Computed values

## Ge5HfN8 (R-3m)
DFT-HSE06 results
computed smallest direct gap: 2.234 eV

## CsKMgSe2 (P-4m2)
vdW-DF-C09 results
computed smallest direct gap: 1.762 eV

## ordered Ge0.25Si0.75 (R3m), (0001) in-plane biaxial strain of +2.4%
GW (G₀W₀@PBE) results
computed smallest direct gap: 1.097 eV

## hexagonal La2O3 (P-3m1), +1.5% biaxial strain in the (0001) plane
HSE06@PBE results
computed smallest direct gap: 5.828 eV
expt.: La2O3 (C-form, Ia-3): optical gap 5.6 eV (film, onset of strong absorption, UV absorption edge)

## CuGaO4Si (Cc), (001) in-plane biaxial strain of +1%
DFT-HSE06 results
computed smallest direct gap: 2.354 eV

## skippenite (Bi2Se2Te), under uniaxial strain of +1.6% in the [11-20] direction
B3LYP results
computed smallest direct gap: 1.311 eV
expt.: unstrained Bi2Se2Te (alloy, R-3m): band gap 0.25 eV (ARPES at 10-80 K)

## ordered GaTe0.5Se0.5 (P3m1), (0001) in-plane biaxial strain of -1.2%
HSE06@PBE results
computed smallest direct gap: 0.962 eV
expt.: GaTe0.5Se0.5 (alloy, monoclinic, C2/m): band gap 1.8 eV (nanostructure, photoluminescence)

## fluorite HfO2
HSE06@PBE results
computed smallest direct gap: 5.538 eV
expt.: HfO2 (phase not stated): smallest direct gap 5.9 eV

## O5SbTa (I4mm)
HSE06@PBE results
computed smallest direct gap: 3.821 eV

## Al5P4As (R3m), on the lattice of Ga5P4As
DFT-PBEsol results
computed smallest direct gap: 2.219 eV

## AlBa2O6Ta (P4/mmm), (001) in-plane biaxial strain of -1%
DFT-PBEsol results
computed smallest direct gap: 1.313 eV

## WMoSe2Te2 (P-6m2), -0.5% biaxial strain in the (0001) plane
HSE06@PBE results
remark: doubtful: the step to a band edge, which was taken from another method's bands, may not hold here
computed smallest direct gap: 1.381 eV

## O2Sn (C222_1)
DFT-PBEsol results
computed smallest direct gap: 2.038 eV
expt.: O2Sn (P42/mnm): band gap 3.5 eV (n-type electrode)

## ordered Sn0.5GeSi1.5N4 (C2/m)
HSE06@PBE results
computed smallest direct gap: 2.490 eV

## wurtzite TeZn
PW91 results
computed smallest direct gap: 1.340 eV
expt.: TeZn (P63mc): band gap 2.3 eV (nanostructure, micro-photoluminescence of single nanowires at room temperature)

## sulvanite-type Cu3Se4Ta
LDA+U results
computed smallest direct gap: 2.159 eV

## SnCdO2 (P4mm)
DFT (LDA) results
computed smallest direct gap: 0.976 eV

## GeHfO4 (F-43m)
DFT-r2SCAN results
computed smallest direct gap: 5.121 eV

## SSeZr, freestanding sheet
GLLB-SC results
computed smallest direct gap: 1.556 eV

## ordered Ti0.5Zr0.5S2 (P-3m1)
DFT-HSE06 results
computed smallest direct gap: 1.158 eV

## ordered W0.5Mo0.5SSe (Pm), (001) in-plane biaxial strain of +1.5%
DFT-r2SCAN results
computed smallest direct gap: 1.551 eV
expt.: W0.5Mo0.5SSe (alloy, P63/mmc): optical gap 1.74 eV (nanostructure, UV-Vis absorbance)

## SrGa2As2 (P21/c), -2% biaxial strain in the (001) plane
revPBE+D3(BJ) results
remark: doubtful: the k-points may have missed a band edge, or a crossing of bands
computed smallest direct gap: 1.348 eV

## S4Se3Zn7 (R3m), 43% unlike-species pairs, R3m ordering
PBE0 results
computed smallest direct gap: 3.309 eV

## 10H-SZn (P6_3mc), (0001) in-plane biaxial strain of +1%
HSE06@PBE results
computed smallest direct gap: 3.292 eV
expt.: unstrained SZn (cubic, F-43m): band gap 3.68 eV (298 K)